Calculated properties

At the PBEsol level, O<sub>4</sub>SiZn<sub>2</sub>-V (-3.6% biaxial strain parallel to (100)) shows a m<sub>e</sub>* of 0.31 m_e.
According to r2SCAN, rhombohedral Cd<sub>4</sub>MgSTe<sub>4</sub> (R3m) has an enthalpy of formation of -0.69 eV atom⁻¹.
At the optB88-vdW level, cubic GeSbZr<sub>6</sub> (Pm-3) (remark: doubtful: it includes the strain energy of another functional's geometry) shows an enthalpy of formation of -0.35 eV atom⁻¹.
According to r2SCAN, tetragonal Al<sub>4</sub>CuNiRu<sub>2</sub> (P4mm) has a V/N of 12.9 Å^3/atom.
At the SCAN level, gamma′-Co<sub>4</sub>N (-1% [001] uniaxial strain) shows a magnetic moment of 1.32 μB per atom.
At the MACE-MPA-0 (machine-learned potential) level, monoclinic Co<sub>2</sub>PdSn<sub>4</sub> (C2/m) (+0.8% biaxial strain parallel to (100)) shows an E<sub>strained</sub> − E<sub>unstrained</sub> of 1.328 meV atom⁻¹ and an average of the two in-plane principal stresses (tension taken as positive) of 1.396 GPa.
At the r2SCAN level, rhombohedral AgInSn (R3m) shows a V/N of 23.3 Å^3/atom.
According to r2SCAN, hexagonal C<sub>3</sub>In<sub>5</sub>N (P6<sub>3</sub>mc) (-0.75% biaxial strain parallel to (10-10)) has a c-axis lattice parameter of 25.15 Å, a mass density of 6.932 g/cc, an avg. NN distance r<sub>NN</sub> of 2.191 Å, a shortest In–X distance (X in the first shell) of 2.130 Å, a maximum distance from In to its first-shell neighbors of 2.501 Å and an ε<sub>zz</sub> (z normal to the (10-10) plane) of 0.622 %.
According to HSE12s, trigonal Cd<sub>2</sub>Hg<sub>4</sub>S<sub>3</sub>Se<sub>3</sub> (P3m1) has a calculated electronic band gap of 0.52 eV.
At the PBEsol level, orthorhombic LaPS (Pnma) (ε = +3% along [100], all other strain components zero) (remark: doubtful: the gap is so narrow that the bands may be inverted) shows a m<sub>e</sub>* of 0.33 m_e.
At the EAM (force field) level, cubic MoNiW<sub>2</sub> (Fm-3m) shows a V/N of 15.0 Å^3/atom.
At the HSE06+D3 level, triclinic C<sub>4</sub>H<sub>20</sub>B<sub>4</sub>Cl<sub>2</sub>N<sub>2</sub>O<sub>6</sub> (P-1) (under an applied pressure of 3 GPa) shows a unit cell dimension a of 4.721 Å, a unit cell dimension b of 8.511 Å, a c-axis lattice parameter of 8.731 Å, a mass density of 1.664 g/cc, an avg. NN distance r<sub>NN</sub> of 1.148 Å and a shortest Cl–X distance (X in the first shell) of 2.022 Å.
According to HSE06@PBE, trigonal Ga<sub>3</sub>In<sub>5</sub>Se<sub>8</sub> (P3m1) has a calculated electronic band gap of 1.10 eV.
According to PET-MAD-S 1.6 (machine-learned potential), defect chalcopyrite Al<sub>2</sub>CdSe<sub>4</sub> has a V/N of 26.0 Å^3/atom. As measured, it has a volume of 25.20 Å³/atom (diffraction).
According to PBEsol+DMFT, tetragonal Ga<sub>2</sub>IrNi<sub>3</sub>Re<sub>2</sub> (P-4m2) (with the lattice vectors of Mn<sub>2</sub>IrNi<sub>3</sub>Ga<sub>2</sub>) has a long-time d-shell moment in the paramagnet (maximum over sites) of 0.097 μ_B, a maximum equal-time d-shell moment of 1.024 μ_B and a m*/m<sub>band</sub> of 1.111.
According to r2SCAN, Ca4Ag3Ge (R-3m) has a unit cell dimension a of 5.158 Å, a c-axis lattice parameter of 25.65 Å, a mass density of 4.692 g/cc, an avg. NN distance r<sub>NN</sub> of 3.126 Å, a shortest Ca–X distance (X in the first shell) of 3.100 Å and a maximum distance from Ca to its first-shell neighbors of 3.661 Å.